Computed values

formula; space group; system; functional; remark; result; lab value
TiZn₂Sb; I-4m2, #119; -; DFT-r2SCAN; -; phonon-limited resistivity at 300 K 27.7 μΩ cm; -
Rb2CN2; C2/m; -; DFT-PBEsol; -; mean electron effective mass 0.61 m_e; -
MgZn₅; P-62m, #189; -; DFT-PBEsol; doubtful; density of states within about 0.2 eV of the Fermi level 0.284 states/eV per atom; -
Li7TaO6; R3; -2.4% uniaxial strain along [0001]; r2SCAN+D3(BJ)-ATM; -; "mean electronic relative permittivity 3.239; long-wavelength refractive index (mean over directions) 1.800; birefringence (extraordinary less ordinary index) 0.020"; -
Sc₂RhPd; Fm-3m, #225; -; DFT-HSE06; -; theoretical band gap 0.00 eV; -
cubic perovskite KTaO₃; -; relaxed from P4mm; PET-OMat-S (machine-learned potential); -; "mean lattice thermal conductivity at 300 K 10.93 W/(m K); mean lattice thermal conductivity at 300 K with a single isotope of each element 10.99 W/(m K)"; thermal conductivity = 13.4 W/(m K) (300 K, 3-omega)
MgNa₂SnS₄; I-4, #82; -; vdW-DF3-opt2; doubtful: it relaxed to a cell whose proportions differ from the given one's by over 8%; volume 25.3 Å³/atom; -
MgCd₃Se₂Te₂; Cmm2, #35; -; GLLB-SC; -; hole mass (harmonic mean over directions) 0.320 m_e; -